GFN1-xTB (tight binding) predicts that 3C-SiC (space group F-43m) (+1% uniaxial strain along [110]) has a calculated min. direct gap of 3.773 eV. Experiment gives unstrained SiC (cubic, F-43m) a smallest direct gap of 6.0 eV (300 K).
HSE06@PBE predicts that ordered Ge0.5Si2.5N4 (space group R-3m, No. 166) ((0001) in-plane biaxial strain of -2%) has a calculated min. direct gap of 3.970 eV.
PBEsol predicts that SrAl2ZrO6 (space group P4/mmm) (at 4 GPa) has an electron effective mass of 0.58 m0.
PBE gives Mn4InAlC2 (space group P-6m2, No. 187) (at the lattice parameters of Ti4InAlC2) a net spin moment of 1.19 Bohr magnetons per atom.
GFN1-xTB (tight binding) gives Si2CGe (space group Cm, No. 8) (uniaxial [100] strain of +1.2%) a V/N of 16.5 A^3/atom.
PBE predicts that silver(I) tellurite (space group C2/m, No. 12) (uniaxial [100] strain of -3%) (remark: doubtful: it relaxed to a cell whose proportions differ from the given one's by over 8%) has an electron effective mass of 0.91 m0.
PBEsol predicts that GeSi3 (space group C2) (-3% biaxial strain in the (001) plane) has a V/N of 21.1 A^3/atom.
PBEsol gives spinel LiTi2O4 (space group Fd-3m) a formation enthalpy of -2.97 eV per atom.
HSE06@PBE gives Al2Ga2P2AsSb (space group Cm, No. 8) ((100) in-plane biaxial strain of -1.5%) a calculated electronic band gap of 1.25 eV.
PBE gives InGaNAs (space group Pm, No. 6) ((001) in-plane biaxial strain of -0.5%) a V/N of 19.4 A^3/atom.
PET-MAD-S 1.6 (machine-learned potential) predicts that InAlPAs (space group R3m, No. 160) ((10-10) in-plane biaxial strain of +1%) has a strain energy Es of 1.831 meV per atom and a mean in-plane normal stress in the tension-positive convention of 1.215 GPa.
RPBE+D3 predicts that In2GaAlS6 (space group P-6m2, No. 187) has a harmonic average of the effective mass of holes over crystal directions of 0.914 m0.
PBEsol gives GaAl5N3P3 (space group Cm, No. 8) an electron effective mass of 0.26 m0.
PBEsol gives ordered Sc0.5Ga0.5N (space group R-3m, No. 166) a harmonic average of the effective mass of holes over crystal directions of 0.644 m0.
LDA (VWN)+SOC predicts that 1T-titanium(IV) selenide has a calculated electronic band gap of 0.00 eV. When it is measured, the band gap is 0.07 eV.
PBEsol gives a free-standing 2D crystal of BiSb3Se2Te4 (uniaxial strain of +0.5% parallel to the shortest primitive vector) a strain energy Es of 0.147 meV per atom and a σ2D (uniaxial, tensile positive) of 0.320 N/m.
PBEsol predicts that MgZnSn4O10 (space group Amm2, No. 38) ((001) in-plane biaxial strain of +1%) has a V/N of 13.3 A^3/atom.
rev-vdW-DF2 gives HfNbN2 (space group C2, No. 5) a mean density of states in a window of roughly ±0.4 eV centred on EF of 0.331 states/eV per atom.
rVV10 gives GeSi2C3 (space group P3m1, No. 156) (remark: doubtful: it includes the strain energy of another functional's geometry) a formation enthalpy of 0.01 eV per atom.
PET-OMat-S (machine-learned potential) gives zinc-blende CdS (space group F-43m) (+0.75% uniaxial strain along [111]) a lowest optical-branch frequency at the BZ center (negative for an imaginary mode) of 214.8 cm-1.
GW (G₀W₀@PBE) gives BeZnO2 (space group P3m1) (-1% uniaxial strain along [1-100]) a calculated min. direct gap of 4.012 eV.
WC predicts that elemental antimony (space group Pm-3m, No. 221) has a V/N of 29.0 A^3/atom. In the lab, it shows a volume of 31.55 Å³/atom (diffraction).
LDA predicts that ordered AlSe0.5S0.5 (space group R3m, No. 160) (pressure: 1.5 GPa) has a calculated electronic band gap of 0.88 eV.
WC gives Mg3ZnO4 (space group Cmmm) (-1.6% uniaxial strain along [010]) (remark: doubtful) a harmonic average of the effective mass of holes over crystal directions of 1.520 m0.